Computed values

Q: What does PBE give for cubic spinel germanium nitride?
A: The formation energy is 0.08 eV/atom.
Measurements on Ge3N4 (phase not stated) find a formation enthalpy of -15.1 kcal/mol (298 K).

Q: What does r²SCAN+D3(BJ) give for trigonal In₂Ga₂Se₃Te [P3m1, #156] (-0.8% (0001) biaxial strain)?
A: The calculated band gap is 0.81 eV.

Task: estimate the PBE result for theta-alumina (+3% (001) biaxial strain).
Answer: volume 10.1 Å³/atom
In the lab, unstrained Al2O3 (C2/m) shows a volume of 9.37 Å³/atom (diffraction).

Task: estimate the PBEsol result for BC8 tin (uniaxial strain ε = -1% along [001]).
Answer: calculated band gap 0.00 eV
When unstrained Sn (α) is measured, the band gap is 0.0 eV (0 K, direct).

Q: What does LDA give for rhombohedral SrZrN₂ [R-3m, #166] (-0.8% (0001) biaxial strain)?
A: The energy relative to the unstrained cell is 2.489 meV/atom and the mean in-plane stress, positive in tension is -3.239 GPa.

Task: estimate the HSE06@PBE result for tetragonal strontium hydride bromide [P4/nmm, #129] (in the SrHI lattice).
Answer: calculated smallest direct gap 4.931 eV

Task: estimate the AM05 result for orthorhombic Ge₃Si₅ [Cmm2, #35] (uniaxial strain ε = +1.6% along [010]).
Answer: volume 21.3 Å³/atom

Q: What does PBE+U give for triclinic Rb₂Fe₃Ge₅O₁₄ [P-1, #2]?
A: The lattice constant a is 6.248 Å, the lattice constant b is 7.221 Å and the lattice constant c is 7.929 Å.

Task: estimate the PBEsol result for CoIrAl2 [Pmma].
Answer: density 9.911 g/cm³, mean distance to the nearest neighbour 2.497 Å, lattice constant a 5.109 Å, lattice constant b 3.934 Å, lattice constant c 5.087 Å and mean distance from the Ir site to its 11 nearest neighbours 2.638 Å

Task: estimate the LDA result for cubic GeSi₇ [P-43m, #215] (-1.2% (001) biaxial strain).
Answer: lowest optical phonon at the zone centre (negative if imaginary) 103.1 cm⁻¹

Q: What does vdW-DF give for Hf3Zr2B4N [R3m] (on the lattice of Hf3Zr2C4N)?
A: The density of states within about 0.2 eV of the Fermi level is 0.348 states/eV per atom.

Task: estimate the PET-OMat-S (machine-learned potential) result for cubic Gd₃AlB [Pm-3m, #221].
Answer: volume 25.6 Å³/atom

Task: estimate the PBEsol result for a sheet of ScSbSeTe2 (remark: doubtful).
Answer: mean electron effective mass 0.33 m_e

Q: What does LDA give for cubic V₂GaO₄ [Fd-3m, #227]?
A: The density of states within about 0.4 eV of the Fermi level is 0.662 states/eV per atom.

Task: estimate the PBEsol result for orthorhombic titanium monosilicide [Cmmm, #65] (Cmmm symmetry prior to relaxation).
Answer: volume 14.1 Å³/atom

Q: What does LDA give for RuNi [R-3m] (+1.6% biaxial strain in the (0001) plane)?
A: The lattice constant a is 2.611 Å, the lattice constant c is 12.21 Å, the density is 11.05 g/cm³, the mean distance to the nearest neighbour is 2.532 Å, the shortest distance from Ni to its first shell of neighbours is 2.532 Å and the longest distance from Ni to its first shell of neighbours is 2.611 Å.

Task: estimate the PBE result for orthorhombic IrAuRuAl [Pmmm, #47] (external pressure of 9 GPa).
Answer: calculated band gap 0.00 eV

Task: estimate the PBE result for tetragonal strontium titanate [I4/mcm, #140] (-3.6% (001) biaxial strain).
Answer: lowest optical phonon at the zone centre (negative if imaginary) -223.2 cm⁻¹, mean electronic relative permittivity 6.300, long-wavelength refractive index (mean over directions) 2.510 and birefringence (extraordinary less ordinary index) -0.047
Experimentally, unstrained SrTiO3 (Pm-3m) has an electronic permittivity of 6.2 (square of refractive index) and a refractive index of 2.3977 (at 610 nm). Experimentally, unstrained SrTiO3 (phase not stated) has a size of the birefringence of 0.0024 (single crystal, fully 18O-substituted, approximate low-temperature maximum, under 1.40 kV/cm along [110], rotating analyzer).

Task: estimate the HSEsol result for orthorhombic SbNbO₄ [Cmmm, #65].
Answer: calculated band gap 1.11 eV
Measurements on SbNbO4 (Pna21) find a band gap of 3.12 eV (powder).

Q: What does SevenNet-l3i5+D3(BJ) (machine-learned potential) give for Sc2O3 [P-3m1]?
A: The volume is 11.1 Å³/atom.
As measured, Sc2O3 (Ia-3) has a volume of 11.80 Å³/atom (diffraction).

Task: estimate the r²SCAN result for low quartz (silica) (-1.2% (0001) biaxial strain).
Answer: mean electron effective mass 0.49 m_e
As measured, SiO2 (amorphous) has an electron mass of 0.5 m_e (film, tunnelling effective mass, thermally grown thin oxide, Fowler-Nordheim tunnelling).

Q: What does MACE-MPA-0 (machine-learned potential) give for rhombohedral Li₄Rh₂ZnPb [R3m, #160]?
A: The formation energy is -0.30 eV/atom.

Q: What does GFN1-xTB (tight binding) give for trigonal SiGe [P-3m1, #164] ((11-20)-plane biaxial strain: +2.4%, cell clamped out of plane) (remark: without LO-TO splitting)?
A: The highest zone-center phonon frequency is 401 cm-1.
When Si0.5Ge0.5 (diamond-type random alloy, Fd-3m) is measured, the highest zone-centre phonon is 490 cm⁻¹ (film, 300 K, Raman scattering).

Task: estimate the revPBE+D3(BJ) result for rhombohedral AuAg₃ [R-3m, #166].
Answer: density of states within about 0.2 eV of the Fermi level 0.253 states/eV per atom and mean Fermi velocity 13.38 10⁵ m/s

Task: estimate the revPBE result for tetragonal SrPdF₄ [I4/mcm, #140].
Answer: volume 16.5 Å³/atom

Q: What does r²SCAN give for orthorhombic Ag₃Zn₃Sn₂ [Pmm2, #25] (remark: doubtful)?
A: The density of states within about 0.2 eV of the Fermi level is 0.304 states/eV per atom.

Task: estimate the PBE+D3(BJ) result for orthorhombic WMo₂ReSe₈ [Pmm2, #25].
Answer: formation energy -0.52 eV/atom

Q: What does LDA give for rhombohedral PtNi₃Al₄ [R3, #146]?
A: The density of states within about 0.2 eV of the Fermi level is 0.271 states/eV per atom.

Task: estimate the PBE result for CsLiCrO4 [F-43m] (+3% biaxial strain in the (111) plane).
Answer: energy relative to the unstrained cell 6.859 meV/atom and mean in-plane stress, positive in tension 1.759 GPa

Task: estimate the PBEsol result for cubic TaSi [Fm-3m, #225].
Answer: volume 16.6 Å³/atom

Q: What does LDA give for rhombohedral Ga₃Al₂P₅ [R3m, #160] (remark: doubtful: it includes the strain energy of another functional's geometry)?
A: The formation energy is -0.49 eV/atom.

Q: What does PBEsol give for rhombohedral Rb₂TeCl₃Br₃ [R3m, #160] (uniaxial strain ε = +4.5% along [11-20])?
A: The lattice constant c is 17.89 Å, the density is 3.634 g/cm³, the mean distance to the nearest neighbour is 2.841 Å, the shortest distance from Cl to its first shell of neighbours is 2.539 Å, the longest distance from Cl to its first shell of neighbours is 2.546 Å and the mean transverse strain is -1.202 %.